Calculated properties

Within B1WC, orthorhombic BaSi2 (+1.5% biaxial strain in the (010) plane) is found to have a calculated lowest direct bandgap of 1.718 eV. In the lab, BaSi2 (Pnma) shows a smallest direct gap of 1.39 eV (film, 500 nm, 295 K, direct absorption edge from photocurrent spectrum).